DFT results

GaAl3Te4 (R-3m) | HSE06+D3 | volume 29.3 Å^3/atom
Ba2AgSi3 (Fddd) | r2SCAN meta-GGA | volume 26.7 Å^3/atom [measured: volume 26.30 Å³/atom (diffraction)]
Y3Ru2ZnN (Fd-3m) | r2SCAN meta-GGA | volume 17.9 Å^3/atom
chalcopyrite BeGeAs2 | r2SCAN meta-GGA | volume 19.8 Å^3/atom
NaCd26Se26At (F-43m) | HSE06 hybrid DFT | volume 29.5 Å^3/atom
BiO2 (Pna21) | r2SCAN meta-GGA | volume 14.8 Å^3/atom [measured: BiO2 (P21/m): volume 23.80 Å³/atom (298 K, diffraction)]
Hf2In2N (P63/mmc) | r2SCAN meta-GGA | volume 18.7 Å^3/atom
Cu2Al2Si3P4Se4 (P-4) | HSEsol | volume 19.9 Å^3/atom
Be6TeS5 (P3m1) | r2SCAN meta-GGA | volume 15.8 Å^3/atom
ScPd2 (P6222) | r²SCAN+rVV10 | volume 16.3 Å^3/atom
hexagonal antiperovskite Ba3SbN | r2SCAN meta-GGA | volume 33.3 Å^3/atom
Ba3Bi2MgO9 (P63/mmc) | r2SCAN meta-GGA | volume 15.3 Å^3/atom
Zr8N9 (P-3m1) | r2SCAN meta-GGA | volume 12.4 Å^3/atom
CsSbSe2 (P-3m1) | r2SCAN meta-GGA | volume 45.6 Å^3/atom [measured: CsSbSe2 (P21/c): volume 35.65 Å³/atom (diffraction)]
SrBiTiO3F3 (Pc) | r²SCAN+rVV10 | volume 12.9 Å^3/atom
CaMn2B2C (I4/mmm) | r2SCAN meta-GGA | volume 12.6 Å^3/atom